According to PBEsol+DMFT, rhombohedral Fe3MnHf2 in R-3m has a largest long-lived d-shell local moment in the paramagnetic state of 1.569 μB, a largest instantaneous d-shell moment m_inst of 2.527 μB and a quasiparticle mass enhancement of 2.375.
According to HSE06, trigonal CaBa2O3 in P-3m1 has a cell volume per atom of 19 Å³/atom.
At the r²SCANh level, monoclinic Bi2Ba2O5 in P21/c (+1.5% uniaxial strain along [010]) shows a calculated minimum direct band gap of 2.999 eV.
According to MACE-MPA-0 (machine-learned potential), rhombohedral LuNaTe2 in R-3m has a formation energy per atom of -1.3 eV per atom.
At the sX-LDA level, triclinic CF5NS2 in P-1 (at 6 GPa) shows a calculated minimum direct band gap of 4.094 eV.
In experiments on Cu3P2O8 (P-1), the ordered moment is 0.68 μB (for Cu). According to PBEsol+SOC, triclinic Cu3P2O8 in P-1 (remark: not the ground state) has an electronic density of states near the Fermi level (within about 0.4 eV) of 0.334 states/eV per atom, a largest local spin magnetic moment μ_spin of 0.538 μB and a max. abs. orbital moment on a single atom of 0.037 μB.
At the PBEsol level, trigonal Al5InAs3Sb3 in P3m1 shows an elastic stiffness constant C13 of 32.48 GPa, an elastic stiffness constant C33 of 114.0 GPa, an elastic stiffness constant C44 of 27.38 GPa, a ν (Hill average) of 0.276, a calculated Vickers hardness (empirical relation) of 4.680 GPa and an aggregate compressional wave velocity VP of 4.816 km/s.
At the LDA level, orthorhombic Ag3BrI2 in Imm2 shows a cell volume per atom of 31 Å³/atom.
According to r2SCAN, MnFe2Pt2Pd5 in P4/mmm has a calculated VBM–CBM gap of 0.0 eV.
At the HSE06 level, tetragonal PdIr3Sm2Si4 in P-4m2 shows a calculated VBM–CBM gap of 0.0 eV.
At the PBEsol level, tetragonal Zn4PbSSe4 in I-4m2 shows a calculated minimum direct band gap of 1.248 eV.
According to SCAN+rVV10, rhombohedral Hg2Mg2S3Se in R3m has a hole conductivity effective mass (directional harmonic mean) of 0.254 mₑ and a median optical transition energy E_med of 5.081 eV.